- CdZn2S3(110) surface [Cmc2_1], 11.7 Å thick film: r²SCAN ionisation energy 6.28 eV
- RhGeTe [Pbca], phosphorus-on-tellurium substitution (PTe), 1 of 8 replaced: r²SCAN calculated largest energy gap near the Fermi level 0.268 eV, calculated energy separation between the highest filled and lowest empty states 0.000 eV
- Na3CoO2 [P42/mnm], (100) surface, 13.9 Å film: LDA largest local spin magnetic moment μ_spin 1.746 Bohr magnetons
- Rh2RuTa [P4/mmm], neutral hydrogen interstitial (H_i), 32-atom supercell, referenced to the pure elements: r2SCAN+SOC (remark: doubtful: it includes the strain energy of another functional's geometry) ΔEf -0.22 eV
- ε-indium monoselenide [P-6m2], chromium-on-selenium substitution (CrSe) (site 1 of 2), 1 of 16 replaced: DD-RSH-CAM (remark: doubtful: the moment doesn't fit the electron count, so bands are partly filled on this k-mesh) calculated largest energy gap near the Fermi level 0.352 eV, calculated energy separation between the highest filled and lowest empty states 0.000 eV, M_tot per cell 4.5 Bohr magnetons, largest local spin magnetic moment μ_spin 4.213 Bohr magnetons [measured: undoped InSe (P-6m2): band gap 1.31 eV (4 K, near-band-edge photoluminescence peak)]
- MnCo2Ge [Fm-3m]: SOGGA (remark: doubtful: the average over energy may be far from the value at the Fermi level itself, and can even change the other way) near-EF spin polarization 65.78 %
- GdFeO3-type lanthanum titanium trioxide, bismuth-on-titanium substitution (BiTi), 1 of 8 replaced: BEEF-vdW (remark: doubtful: it includes the strain energy of another functional's geometry) energy of substitution 6.53 eV
- barium vanadium sulfide (BaVS3) [C222_1]: HSE06 calculated electronic band gap 0.00 eV
- calcium stannate (CaSnO3) [R-3], scandium-on-tin substitution (ScSn), with 25% scandium: PBEsol M_tot per cell 1 Bohr magnetons, largest local spin magnetic moment μ_spin 0.158 Bohr magnetons
- AlCuNiZr [F-43m], silver-on-copper substitution (AgCu), 1 of 8 replaced: r²SCAN near-Fermi-level density of states (DOS, window half-width ≈ 0.4 eV) 0.446 states/eV per atom
- Ag9Cu9Al16In2 [Cm], close pair: r²SCAN near-Fermi-level density of states (DOS, window half-width ≈ 0.4 eV) 0.283 states/eV per atom, pair interaction energy E_int (negative values indicate attraction) -0.199 eV
- barium chromate (BaCrO4) [I4_1/amd], (110) slab, 11.1 Å thick film: HSE12 ionisation energy 8.19 eV
- inverse spinel nickel aluminate [Imma]: r²SCAN largest local spin magnetic moment μ_spin 1.642 Bohr magnetons
- VCr3InTe8 [R3m], neutral tellurium vacancy defect (Va_Te) (next to 3 Cr), 26-site supercell: r²SCAN near-Fermi-level density of states (DOS, window half-width ≈ 0.4 eV) 0.316 states/eV per atom, near-EF spin polarization 86.13 %, M_tot per cell 21.98 Bohr magnetons, largest local spin magnetic moment μ_spin 3.539 Bohr magnetons
- Sn2Si3C2Ge3 [I-4m2]: PBEsol volume per atom 18.6 Å³/atom
- GaPt2Zr2 [C2/c]: PBEsol (remark: without LO-TO splitting) highest optical phonon frequency at Γ 240 cm-1
- Zn2Ti3N [P4_132], neutral hydrogen interstitial (H_i), 24-site supercell: r²SCAN near-Fermi-level density of states (DOS, window half-width ≈ 0.4 eV) 0.815 states/eV per atom
- chalcopyrite ZnSnP2 [I-42d], Zr substituting for Sn, 1 in 8: r²SCAN energy of substitution -1.06 eV
- IrTiP [Pnma], neutral oxygen interstitial (O_i), 24-site supercell: N12 near-Fermi-level density of states (DOS, window half-width ≈ 0.4 eV) 0.419 states/eV per atom
- magnesium metagermanate ilmenite, phosphorus-on-magnesium substitution (PMg), 1 of 8 replaced: r²SCAN M_tot per cell 0.999 Bohr magnetons, largest local spin magnetic moment μ_spin 0.368 Bohr magnetons
- Bi4Mg2CaBa [Imma]: optPBE-vdW BaMgBi2–CaMgBi2 mixing energy (P4/nmm endmembers as reference) 15.03 meV/atom
- chalcopyrite GaInSb2: PET-MAD-S 1.6+D3(BJ) (machine-learned potential) volume per atom 31.3 Å³/atom
- Zr8CN2 [C2/m]: HSE06 calculated electronic band gap 0.00 eV
- Nb4BaLi3O12 [Im-3], neutral oxygen vacancy defect (VO), 40-atom supercell, referenced to the pure elements: r²SCAN ΔEf 6.36 eV